Compound  Space group  Case  Method  Remark  Result  experimental value
Zn2As2O7  C2/m  -  PBEsol  -  lowest optical phonon at the zone centre (negative if imaginary) -107.1 cm⁻¹; mean electronic relative permittivity 4.012; long-wavelength refractive index (mean over directions) 2.003  -
ordered Ga0.5In0.5Bi  No. 156  -  PBE  -  energy of formation 0.04 eV/atom  -
SnSSe  No. 156  (0001) biaxial strain, ε = +0.8%  r²SCANh  -  theoretical band gap 1.19 eV  SnSSe (alloy, P-3m1): band gap = 1.59 eV (nanostructure, diffuse reflectance)
ordered NiGe0.5Si0.5  No. 26  (001) biaxial strain, ε = -1.5%  PBE+rVV10L  -  density of states within about 0.2 eV of the Fermi level 0.284 states/eV per atom; energy relative to the unstrained cell 3.207 meV/atom; mean in-plane stress, positive in tension -2.453 GPa  -
ordered Nb0.5Ta0.5C  No. 123  -  PW91  -  volume 11.3 Å³/atom  -
NaZn2  No. 191  at 8 gigapascals  PW91  -  volume 15.9 Å³/atom  -
La2FeAlO6  No. 12  -  PBE  -  largest spin moment on one atom 3.804 μB  -
PbSnSTe  No. 160  -  B3PW91  doubtful: the step to a band edge, which was taken from another method's bands, may not hold here  theoretical band gap 0.98 eV  -
Mg5ZnO6  No. 157  at 5 gigapascals  HSE06@PBE  -  theoretical band gap 4.83 eV  -
InN  F-43m  -  PET-MAD-S 1.6 (machine-learned potential)  -  volume 15.6 Å³/atom  InN (P63mc): volume = 15.39 Å³/atom (diffraction)
CsNbO3  No. 38  -  MACE-MPA-0 (machine-learned potential)  -  volume 20.2 Å³/atom  CsNbO3 (P21/c): volume = 18.67 Å³/atom (diffraction)
GaAl5As6  Pmm2  +1% uniaxial strain along [010]  PBEsol  -  longest distance from As to its first shell of neighbours 2.469 Å; mean transverse strain -0.256 %  -
B3 BeSe  -  +1% uniaxial deformation along [110]  GFN1-xTB (tight binding)  -  volume 17.1 Å³/atom  -
HfTaSi2  Pmmm  -  r2SCAN  doubtful: it includes the strain energy of another functional's geometry  energy of formation -0.32 eV/atom  -
P2Se3  No. 166  -  PBE+D3(BJ)  -  bulk modulus 48 GPa  -
Hf5NbN6  No. 164  -  r2SCAN  -  volume 11.4 Å³/atom  -
alpha-WSi2  -  -  PET-OMAD-S (machine-learned potential)  -  volume 13.4 Å³/atom  volume = 13.48 Å³/atom (diffraction)
CoPd3Ni2Si3  No. 156  -  r2SCAN  -  density 7.618 g/cm³; mean distance to the nearest neighbour 2.309 Å; lattice constant a 3.803 Å; lattice constant c 10.09 Å; mean distance from the Pd site to its first shell of neighbours 2.652 Å  -
rock-salt BaO  No. 225  -  GW (G0W0@PBE)  -  theoretical band gap 3.33 eV  band gap = 3.8 eV
Cr3Si  No. 223  +2% biaxial strain in (110), no Poisson relaxation  r2SCAN  -  mean distance to the nearest neighbour 2.326 Å; shortest distance from Cr to its first shell of neighbours 2.259 Å; longest distance from Cr to its first shell of neighbours 2.792 Å  -
SrTaO3  No. 221  in the SrRuO3 lattice  PBEsol  doubtful  density of states within about 0.2 eV of the Fermi level 0.200 states/eV per atom  -
CaAu2ZrSe4  No. 119  -  PBE  -  density 7.050 g/cm³; mean distance to the nearest neighbour 2.737 Å; lattice constant a 5.455 Å; lattice constant c 13.31 Å; mean distance from the Ca site to its 5 nearest neighbours 2.880 Å  -
Li2CuIn  Fm-3m  -  PBEsol  -  elastic constant C44 46.34 GPa; Drude plasma energy (mean over directions) 7.924 eV; resistivity times mean free path, ρλ (mean over directions) 8.595 10⁻¹⁶ Ω m²; Poisson's ratio (Hill average) 0.334  -
In2Ca2AsSb  P4mm  -  PET-OMAD-S (machine-learned potential)  -  energy of formation -0.54 eV/atom  -
BaSnO2S  P4/mmm  at 5 GPa  PBEsol  -  density of states at the Fermi level 0.089 states/eV per atom  -
ordered Zr0.75Hf0.25O2  No. 25  +1.5% uniaxial deformation along [100]  WC  -  theoretical smallest direct gap 4.073 eV  -
Fe7Co5Ni2  No. 10  (001) biaxial strain, ε = -1%  LDA  -  density of states within about 0.4 eV of the Fermi level 0.967 states/eV per atom; spin polarisation near the Fermi level -70.04 %; largest spin moment on one atom 2.820 μB  -
InAuO  No. 67  -  LDA+U  -  density of states within about 0.4 eV of the Fermi level 0.136 states/eV per atom  -
HfVTi2O8  No. 35  -  HSEsol  -  largest spin moment on one atom 0.972 μB  -
TaAs  No. 109  -  r²SCAN+SOC  -  elastic constant C44 96.88 GPa; Poisson's ratio (Hill average) 0.269; longitudinal speed of sound in a polycrystal 5.137 km/s; transverse speed of sound in a polycrystal 2.888 km/s; elastic Debye temperature 369.1 K  -
HgO  F-43m  -  PW91  -  shear modulus (Hill average) 5.80 GPa; Young's modulus (Hill average) 16.99 GPa; elastic constant C11 86.26 GPa; elastic constant C12 80.18 GPa; elastic constant C44 8.92 GPa; Poisson's ratio (Hill average) 0.466  -
antiperovskite Co3SnC  -  -  PBE  -  net moment 0.35 μB/atom  -